{"formula": "titanium digermanide (TiGe2)", "sg": "P6222, No. 180", "xc": "DFT-HSE06", "remark": "without LO-TO splitting", "maximum zone-center phonon frequency (no LO-TO splitting) [cm⁻¹]": 281}
{"formula": "ordered Cd0.5Mg0.5S", "sg": "Pmn21, No. 31", "case": "+2.4% axial strain in the [001] direction", "xc": "r²SCAN+D3(BJ)-ATM", "remark": "without LO-TO splitting", "maximum zone-center phonon frequency (no LO-TO splitting) [cm⁻¹]": 357}
{"formula": "As4SiS8", "sg": "F-43m", "case": "at 0.5 GPa", "xc": "DFT-PBEsol", "remark": "without LO-TO splitting", "maximum zone-center phonon frequency (no LO-TO splitting) [cm⁻¹]": 469}
{"formula": "silicon monotelluride (SiTe)", "sg": "Cmc21, No. 36", "case": "ε_biax = -2% in the (010) plane", "xc": "r²SCAN+D3(BJ)", "remark": "without LO-TO splitting", "maximum zone-center phonon frequency (no LO-TO splitting) [cm⁻¹]": 524}
{"formula": "BaZnGa intermetallic", "sg": "P4/nmm, No. 129", "xc": "MACE-MPA-0 (machine-learned potential)", "remark": "without LO-TO splitting", "maximum zone-center phonon frequency (no LO-TO splitting) [cm⁻¹]": 136}
{"formula": "ordered Sn0.5Si0.5O2", "sg": "Pmmm, No. 47", "xc": "DFT-PBEsol", "remark": "without LO-TO splitting", "maximum zone-center phonon frequency (no LO-TO splitting) [cm⁻¹]": 902}
{"formula": "NiWO4", "sg": "P2/c", "xc": "DFT-PBEsol", "remark": "not the ground state; without LO-TO splitting", "maximum zone-center phonon frequency (no LO-TO splitting) [cm⁻¹]": 829, "measured": "highest zone-centre phonon 887 cm⁻¹ (powder, Raman scattering)"}
{"formula": "β-Si3N4", "sg": "P63/m", "xc": "GFN1-xTB (tight binding)", "remark": "without LO-TO splitting", "maximum zone-center phonon frequency (no LO-TO splitting) [cm⁻¹]": 849, "measured": "highest zone-centre phonon 1045 cm⁻¹ (beta, ceramic, 300 K, micro-Raman)"}